Computed values

Calculations on ScHf4Fe5 [P4/mmm] with MACE-MPA-0 (machine-learned potential) yield a cell volume per atom of 15 Å^3/atom.

With EAM (force field), we obtain for L10 AuCu [P4/mmm] (-0.8% uniaxial strain along [110]) (remark: doubtful: it relaxed to a cell whose proportions differ from the given one's by over 8%) a cell volume per atom of 14 Å^3/atom. As measured, unstrained AuCu (P4/mmm) has a volume of 14.39 Å³/atom (diffraction).

Calculations on bcc Si [Im3̄m] with OFR2 yield a cell volume per atom of 14 Å^3/atom. Experimentally, Si (Fd-3m) has a volume of 20.02 Å³/atom (298 K, diffraction).

With HSE12s, we obtain for MnNiS2O8 [P-3m1] a cell volume per atom of 11 Å^3/atom.

Calculations on CoPd [R3̄m] (at a pressure of 10 GPa) with r2SCAN-L yield a cell volume per atom of 13 Å^3/atom.

With PET-OMAD-S (machine-learned potential), we obtain for BeCd3Te3S [R3m] a cell volume per atom of 28 Å^3/atom.

Calculations on CrNi₅ [Cmmm] with PBEsol yield a cell volume per atom of 10 Å^3/atom.

With PBEsol, we obtain for Mn₃Ir [Pm3̄n] (remark: not the ground state) a cell volume per atom of 12 Å^3/atom.

Calculations on ZrNbCAs [P-3m1] (+1.2% biaxial strain in the (10-10) plane) with r²SCAN yield a cell volume per atom of 16 Å^3/atom.

Calculations on CoPt₂Ni₅ [I4/mmm] (under uniaxial strain of -1.5% in the [001] direction) with PBEsol yield a cell volume per atom of 12 Å^3/atom.

With LDA, we obtain for beta-brass (CuZn) [Pm3̄m] ((111) plane strained biaxially by -1.5%) a cell volume per atom of 11 Å^3/atom. As measured, unstrained CuZn (Pm-3m) has a volume of 12.77 Å³/atom (diffraction).

With r²SCAN, we obtain for Ba₂InSbO₆ [P4/mmm] a cell volume per atom of 14 Å^3/atom.

Calculations on SrIn₄Ge₃ [P4/mmm] with LDA yield a cell volume per atom of 25 Å^3/atom.

Calculations on Ge₃Pb₆C [R3m] with r²SCAN yield a cell volume per atom of 31 Å^3/atom.

Calculations on Pb₃S₂Br₂ [C2/m] with PBEsol yield a cell volume per atom of 32 Å^3/atom.

Calculations on Sb₂MoO₆ [Aea2] with PET-OMat-S (machine-learned potential) yield a cell volume per atom of 15 Å^3/atom. When Sb2MoO6 (P-1) is measured, the volume is 14.04 Å³/atom (diffraction).

Calculations on InBi [P4/nmm] ((100) plane strained biaxially by -1.2%) with r²SCAN yield a cell volume per atom of 31 Å^3/atom. Experiment gives unstrained InBi (P4/nmm) a volume of 29.88 Å³/atom (diffraction).

Calculations on Sr₂RhAl [R3m] with HSE06 yield a cell volume per atom of 33 Å^3/atom.

With PET-OMat-S (machine-learned potential), we obtain for WV₂CN₂ [I4/mmm] a cell volume per atom of 9 Å^3/atom.

Calculations on Pt₂In [P6₃/mmc] with WC yield a cell volume per atom of 17 Å^3/atom.

Calculations on Ti₅CrMn₆ [Immm] (under uniaxial strain of +3% in the [010] direction) with r²SCAN yield a cell volume per atom of 13 Å^3/atom.

With r²SCAN, we obtain for Ba₂Pt₄GeSb₃ [P4̄m2] a cell volume per atom of 23 Å^3/atom.

Calculations on InGaO3 [Cmc21] with r2SCAN+D3(BJ) yield a cell volume per atom of 12 Å^3/atom. When InGaO3 (P63/mmc) is measured, the volume is 11.42 Å³/atom (diffraction).

With PET-OMat-S (machine-learned potential), we obtain for YTi₂N₃ [I4/mmm] ((001) plane strained biaxially by -1%) a cell volume per atom of 11 Å^3/atom.

Calculations on TaW₄MoP₆ [P3m1] with PBEsol yield a cell volume per atom of 16 Å^3/atom.

Calculations on HfZr₂CoNi₂Al₃ [Amm2] with PBEsol yield a cell volume per atom of 15 Å^3/atom.

Calculations on MgAgAlSe₃ [Cm] (under uniaxial strain of -3% in the [010] direction) with PBEsol yield a cell volume per atom of 25 Å^3/atom.

Calculations on ordered PbGe₀.₅Si₀.₅ [R3m] with PBEsol yield a cell volume per atom of 30 Å^3/atom.

Calculations on CH₂P₄ [P1] with rev-vdW-DF2 yield a cell volume per atom of 18 Å^3/atom.

Calculations on ordered CsAl₀.₅Ga₀.₅C₂O₆ [P1̄] (under uniaxial strain of -1% in the [100] direction) with PET-OMat-S (machine-learned potential) yield a cell volume per atom of 14 Å^3/atom.

Calculations on Ga₅C₃N [P6₃mc] with PET-MAD-S 1.6+D3(BJ) (machine-learned potential) yield a cell volume per atom of 12 Å^3/atom.

Calculations on Ti₂Pt₆B [Fm3̄m] with PBEsol yield a cell volume per atom of 14 Å^3/atom.